Calculated properties

Experimentally, V3Si (Pm-3n) has a = 4.71 Å and a density of 5.74 g/cm³ (specific gravity). Calculations on A15 V3Si with r²SCAN yield a lattice parameter along the a axis of 4.678 Å, a ρ_calc of 5.869 g/cm3, an average nearest-neighbor distance of 2.408 Å, a minimum first-shell coordination distance d_min of Si of 2.615 Å and a longest Si bond length in the first coordination shell of 2.615 Å.
Calculations on GeS2 (I-42d) (+2.4% biaxial strain in the (110) plane, other dimensions held) with HSE yield a calculated min. direct gap of 3.802 eV, an energy relative to the unstrained structure of 5.032 meV/atom and an avg. in-plane stress (+ = tension) of 1.301 GPa.